## AuBiNF (P3m1)
rev-vdW-DF2 results
volume per atom: 19 Å³ per atom

## Mo₃ReS₄Se₄ (P3m1), +2% (0001) biaxial strain
PBE+D3(BJ) results
volume per atom: 19 Å³ per atom

## chalcopyrite CuGaSe₂ (I4̄2d), -1.6% (001) biaxial strain
PET-OMAD-S (machine-learned potential) results
volume per atom: 21 Å³ per atom
measured: unstrained CuGaSe2 (I-42d): volume = 21.76 Å³/atom (293 K, diffraction)

## CN₄V₅ (R3̄m)
GFN1-xTB (tight binding) results
volume per atom: 8 Å³ per atom

## SeTe₃Zn₄ (Pm)
MACE-MPA-0+D3(BJ) (machine-learned potential) results
volume per atom: 27 Å³ per atom

## CeO₆Th₂ (Immm), uniaxially strained by +0.8% along [001]
r2SCAN+D4 results
volume per atom: 14 Å³ per atom

## Co₂GeNi₂Si₃ (Pm), -1% (001) biaxial strain
vdW-DF results
volume per atom: 13 Å³ per atom

## MgCdGa2Al2O8 (Imm2), -2% uniaxial strain along [100]
PBEsol results
volume per atom: 10 Å³ per atom

## CdInO₄Sc (R3m), under 7.5 GPa
PET-OMat-S (machine-learned potential) results
volume per atom: 14 Å³ per atom

## Al₂Ni (C2/m), -1.5% (001) biaxial strain
EAM (force field) results
volume per atom: 13 Å³ per atom

## PbSe₅Zn₄ (I4/mmm), under 3 GPa
PBE results
volume per atom: 21 Å³ per atom

## In₅NPSb₃ (R3m)
PET-MAD-S 1.6 (machine-learned potential) results
volume per atom: 29 Å³ per atom

## O₆Pb₂TaZr (P4/mmm), under 4 GPa
optB88-vdW results
volume per atom: 14 Å³ per atom

## Pb₂W (P6₂22), -2% (0001) biaxial strain
EAM (force field) results
volume per atom: 25 Å³ per atom

## Al₂AsGaSb₂ (P3m1)
PBEsol results
volume per atom: 27 Å³ per atom

## B2 MoW
CHGNet 0.3.0 (machine-learned potential) results
volume per atom: 16 Å³ per atom